Experimentally, LaBr3 (P63/m) has a formation enthalpy of -208 kcal/mol (298 K). Within BEEF-vdW, with its ensemble's spread, hexagonal lanthanum tribromide is found to have an E_form of -2.05 eV atom⁻¹.

As measured, YAl3 (P63/mmc) has a formation enthalpy of -185.6 kJ/mol (Calvet calorimetry). D019 YAl3 [P63/mmc] was studied in PET-MAD (a learned potential that was trained on r2SCAN), at its own relaxed structure and not DFT's, where its E_form equals -0.47 eV atom⁻¹.

Within DFT (PBE), stibiocolumbite (NbSbO₄) is found to have an E_form of -2.11 eV atom⁻¹.

Experiment gives DyFeO3 (Pnma) a formation enthalpy of -1370 kJ/mol (298.15 K, solid-state electrochemical cells and DSC). DyFeO3 [Pnma] was studied in HSE06 hybrid DFT, where its E_form equals -2.77 eV atom⁻¹.

Within r2SCAN+rVV10, Na₂Ga₂GeS₆ [#43] is found to have an E_form of -0.96 eV atom⁻¹.

Within revPBE+D3, Cs2Sb [Pnma] is found to have an E_form of -0.36 eV atom⁻¹.

When LiBH4 (Pnma) is measured, the formation enthalpy is -190.8 kJ/mol (298 K). LiBH4 [Pnma] was studied in revPBE (remark: it relaxed far from the starting structure), where its E_form equals -0.30 eV atom⁻¹.

Experimentally, Sn2S3 (Pnma) has a formation enthalpy of -254.5 kJ/mol, or -0.5275 eV/atom (powder, 298 K, Knudsen effusion mass loss). ottemannite ditin trisulfide [#62] was studied in r2SCAN, corrected for spin-orbit coupling, where its E_form equals -0.48 eV atom⁻¹.

Ba₂BiInS₅ (barium bismuth indium sulfide) [#36] was studied in vdW-DF2, where its E_form equals -1.42 eV atom⁻¹.

Tl3TaS4 [I-43m] was studied in DFT (PBE), where its E_form equals -0.69 eV atom⁻¹.

Ag5IO6 [R-3c] was studied in optB86b-vdW, where its E_form equals -0.25 eV atom⁻¹.

thio-LISICON Li₄GeS₄ was studied in BLYP, where its E_form equals -1.16 eV atom⁻¹.

Within LAK, LuCd₄O(BO₃)₃ [#8] is found to have an E_form of -2.30 eV atom⁻¹.

Experimentally, TbO2 (Fm-3m) has a formation enthalpy of -971.4 kJ/mol (powder, solution calorimetry on a series of terbium oxides). fluorite-type terbium(IV) oxide (4f states included as valence states) was studied in r2SCAN+U, where its E_form equals -2.95 eV atom⁻¹.

Tl₂TeBr₆ [#128] was studied in PBE+D3 (remark: D3 may have made this false), where its E_form equals -0.65 eV atom⁻¹.

YAB (yttrium aluminium borate) [#155] was studied in vdW-DF2, where its E_form equals -3.14 eV atom⁻¹.